{"formula": "cubic GeTe", "sg": "Fm-3m", "experiment": "GeTe (R3m): Poisson's ratio 0.27 (resonant ultrasound spectroscopy at room temperature), longitudinal speed of sound 2.98 km/s (polycrystal, 300 K, resonant ultrasound), transverse speed of sound 1.8 km/s (polycrystal, resonant ultrasound spectroscopy), Debye temperature 166 K (calorimetric, low-temperature limit)", "xc": "DFT (LDA)", "Poisson's ratio νH in the Hill approximation": 0.177, "polycrystalline P-wave velocity [km/s]": 4.352, "polycrystalline shear wave velocity [km/s]": 2.725, "Debye temperature ΘD from the average sound velocity [K]": 304.8}
{"formula": "In4AsP3", "sg": "P-43m", "xc": "DFT-PBE", "Poisson's ratio νH in the Hill approximation": 0.278, "empirical-model Hv [GPa]": 4.485, "polycrystalline P-wave velocity [km/s]": 4.487, "polycrystalline shear wave velocity [km/s]": 2.490, "Debye temperature ΘD from the average sound velocity [K]": 274.7}
{"formula": "TlBiO3", "sg": "Pm-3m", "xc": "DFT-PBEsol", "Poisson's ratio νH in the Hill approximation": 0.285, "polycrystalline P-wave velocity [km/s]": 4.334, "polycrystalline shear wave velocity [km/s]": 2.377, "Debye temperature ΘD from the average sound velocity [K]": 317.9}
{"formula": "Ag3As", "sg": "Pm-3m", "xc": "DFT-PBE", "Poisson's ratio νH in the Hill approximation": 0.379, "polycrystalline P-wave velocity [km/s]": 3.629, "polycrystalline shear wave velocity [km/s]": 1.603, "Debye temperature ΘD from the average sound velocity [K]": 203.8}